DFT results

At the r²SCAN level, LiBiS<sub>2</sub> in R-3m (+1.5% biaxial strain in the (0001) plane) shows a lattice parameter a of 4.017 Å, a c-axis length of 18.73 Å, a mass per unit volume of 5.330 g/cm³, an average nearest-neighbor distance of 2.776 Å, a minimum distance from S to its nearest neighbors of 2.756 Å and a maximum first-shell bond length around sulfur of 2.837 Å.
Measurements on unstrained Cu2O (Pn-3m) find a = 4.25 Å. Measurements on unstrained Cu2O (cubic, Pn-3m) find a density of 6 g/cm³ (298 K). At the r²SCAN level, cuprite (Cu<sub>2</sub>O) (+1.5% uniaxial strain along [111]) shows a lattice parameter a of 4.247 Å, a mass per unit volume of 6.206 g/cm³, an average nearest-neighbor distance of 1.839 Å, a minimum distance from Cu to its nearest neighbors of 1.838 Å, a maximum first-shell bond length around copper of 1.841 Å and a mean transverse normal strain of -0.723 %.
According to r²SCAN, Sc2PBi in P63/mmc (at 1.5 GPa) has a lattice parameter a of 3.894 Å, a c-axis length of 13.54 Å, a mass per unit volume of 6.164 g/cm³ and an average nearest-neighbor distance of 2.741 Å.
According to r2SCAN+D3(BJ), YLu<sub>2</sub>F<sub>3</sub>Br<sub>6</sub> in C2/m (+1% uniaxial strain along [001]) has a lattice parameter a of 5.830 Å, a b of 12.90 Å, a c-axis length of 9.192 Å, a mass per unit volume of 4.860 g/cm³, an average nearest-neighbor distance of 2.438 Å and a minimum distance from F to its nearest neighbors of 2.118 Å.
According to r²SCAN, Cd<sub>2</sub>Be<sub>2</sub>SSe<sub>3</sub> in P3m1 has a lattice parameter a of 3.908 Å, a c-axis length of 13.26 Å, a mass per unit volume of 4.847 g/cm³ and an average nearest-neighbor distance of 2.328 Å.
According to r²SCAN, SrCuAsF in P4/nmm has a lattice parameter a of 4.101 Å, a c-axis length of 8.625 Å, a mass per unit volume of 5.612 g/cm³ and an average nearest-neighbor distance of 2.456 Å.
According to r²SCAN, VRh in Cmmm has a lattice parameter a of 5.736 Å, a b of 6.692 Å, a c-axis length of 2.788 Å, a mass per unit volume of 9.549 g/cm³, an average nearest-neighbor distance of 2.481 Å and a maximum first-shell bond length around vanadium of 2.788 Å.
At the r²SCAN level, Pb<sub>2</sub>CdS<sub>2</sub>Se in P-3m1 shows a lattice parameter a of 4.146 Å, a c-axis length of 10.19 Å, a mass per unit volume of 7.336 g/cm³, an average nearest-neighbor distance of 2.897 Å, a minimum distance from Cd to its nearest neighbors of 2.794 Å and a maximum first-shell bond length around cadmium of 2.794 Å.
According to r²SCAN, YScGaN<sub>3</sub> in P3m1 (+1.5% uniaxial strain along [1-100]) has a lattice parameter a of 3.278 Å, a c-axis length of 7.747 Å, a mass per unit volume of 5.725 g/cm³, an average nearest-neighbor distance of 2.235 Å, a minimum distance from N to its nearest neighbors of 2.175 Å and a maximum first-shell bond length around nitrogen of 2.381 Å.
According to r²SCAN, In<sub>3</sub>P<sub>2</sub>Sb in I-4m2 (at 1 GPa) has a lattice parameter a of 4.307 Å, a c-axis length of 18.23 Å, a mass per unit volume of 5.185 g/cm³, an average nearest-neighbor distance of 2.607 Å, a minimum distance from In to its nearest neighbors of 2.574 Å and a maximum first-shell bond length around indium of 2.764 Å.
According to r2SCAN+D3(BJ), Se4O9 in R-3 (-3% biaxial strain in the (0001) plane) has a lattice parameter a of 8.715 Å, a c-axis length of 14.22 Å, a mass per unit volume of 4.898 g/cm³, an average nearest-neighbor distance of 1.732 Å, a minimum distance from Se to its nearest neighbors of 1.697 Å and a maximum first-shell bond length around selenium of 1.864 Å.
In the lab, Al2TiO5 (orthorhombic pseudobrookite type, Cmcm) shows a = 3.593, b = 9.431, c = 9.637 Å (powder, 300 K, Cmcm setting, time-of-flight neutron diffraction, on the paper's own axes). In the lab, unstrained Al2TiO5 (Cmcm) shows a density of 3.68 g/cm³. At the r²SCAN level, tialite (Al<sub>2</sub>TiO<sub>5</sub>) (+1.5% biaxial strain in the (100) plane) shows a lattice parameter a of 3.547 Å, a b of 9.487 Å, a c-axis length of 9.816 Å, a mass per unit volume of 3.656 g/cm³, an average nearest-neighbor distance of 1.853 Å and a minimum distance from O to its nearest neighbors of 1.840 Å.
According to r²SCAN, PdAuSb<sub>2</sub> in P-3m1 has a lattice parameter a of 4.291 Å, a c-axis length of 5.578 Å, a mass per unit volume of 10.21 g/cm³ and an average nearest-neighbor distance of 2.773 Å.
Measurements on Hf3Te2 (I4/mmm) find a = 3.684, c = 17.901 Å (cell quoted from ICSD entry 75936). According to r2SCAN+D3(BJ), Hf3Te2 in I4/mmm has a lattice parameter a of 3.682 Å, a c-axis length of 18.19 Å, a mass per unit volume of 10.65 g/cm³ and an average nearest-neighbor distance of 2.936 Å.
According to r²SCAN, GaAl<sub>4</sub>As<sub>4</sub>Sb in I-4m2 has a lattice parameter a of 4.088 Å, a c-axis length of 28.84 Å, a mass per unit volume of 4.129 g/cm³ and an average nearest-neighbor distance of 2.487 Å.
In experiments on VIr3 (L1_2, Pm-3m) at ambient pressure, a = 3.812 Å. At the r²SCAN level, Cu3Au-type VIr<sub>3</sub> (at 6 GPa) shows a lattice parameter a of 3.788 Å, a mass per unit volume of 19.17 g/cm³, an average nearest-neighbor distance of 2.679 Å, a minimum distance from Ir to its nearest neighbors of 2.679 Å, a maximum first-shell bond length around iridium of 2.679 Å and a (V − V<sub>0</sub>)/V<sub>0</sub> of -1.647 %.
At the GGA-PBEsol level, LaYC<sub>4</sub> in Cmmm shows a lattice parameter a of 5.341 Å, a b of 6.352 Å, a c-axis length of 5.328 Å, a mass per unit volume of 5.068 g/cm³ and an average nearest-neighbor distance of 1.707 Å.
At the r²SCAN level, BaCaBi<sub>2</sub>O<sub>4</sub>I<sub>2</sub> in Amm2 shows a lattice parameter a of 5.772 Å, a b of 5.886 Å, a c-axis length of 13.92 Å, a mass per unit volume of 6.412 g/cm³, an average nearest-neighbor distance of 2.543 Å and a minimum distance from Bi to its nearest neighbors of 2.205 Å.
According to r²SCAN, RbAg<sub>2</sub>AuS<sub>2</sub> in C2/m (+0.8% biaxial strain in the (010) plane) has a lattice parameter a of 10.46 Å, a b of 5.759 Å, a c-axis length of 5.724 Å, a mass per unit volume of 5.418 g/cm³, an average nearest-neighbor distance of 2.563 Å and a minimum distance from Rb to its nearest neighbors of 3.569 Å.
As measured, ErFe2Si2 (I4/mmm) has a = 3.882, c = 9.876 Å (293 K, powder diffraction). At the GGA-PBEsol level, ErFe2Si2 in I4/mmm shows a lattice parameter a of 3.881 Å, a c-axis length of 9.563 Å, a mass per unit volume of 7.726 g/cm³, an average nearest-neighbor distance of 2.400 Å, a minimum distance from Fe to its nearest neighbors of 2.244 Å and a maximum first-shell bond length around iron of 2.244 Å.
At the r²SCAN level, ScTaO4 in C2/c shows a lattice parameter a of 6.764 Å, a b of 10.61 Å, a c-axis length of 4.931 Å, a mass per unit volume of 7.294 g/cm³, an average nearest-neighbor distance of 1.938 Å and a ∠(a, c) of the conventional cell of 131.7 degrees.
According to r²SCAN, NiCuTe in F-43m has a lattice parameter a of 5.825 Å, a mass per unit volume of 8.394 g/cm³, an average nearest-neighbor distance of 2.522 Å, a minimum distance from Te to its nearest neighbors of 2.522 Å and a maximum first-shell bond length around tellurium of 2.522 Å.
Measurements on unstrained KCuO (I4/mmm) find a = 9.35, c = 5.44 Å (diffraction). Measurements on unstrained KCuO (KAgO type, I-4m2) find a density of 3.32 g/cm³ (X-ray density). At the HSE level, KCuO in I4/mmm (-3% biaxial strain in the (001) plane) shows a lattice parameter a of 9.079 Å, a c-axis length of 5.601 Å, a mass per unit volume of 3.414 g/cm³, an average nearest-neighbor distance of 2.086 Å, a minimum distance from Cu to its nearest neighbors of 1.814 Å and a maximum first-shell bond length around copper of 1.814 Å.
According to r²SCAN, Hf<sub>2</sub>TiNbN<sub>4</sub> in P2/m has a lattice parameter a of 5.392 Å, a b of 3.144 Å, a c-axis length of 5.466 Å, a mass per unit volume of 10.54 g/cm³, an average nearest-neighbor distance of 2.205 Å and a ∠(a, c) of the conventional cell of 109.6 degrees.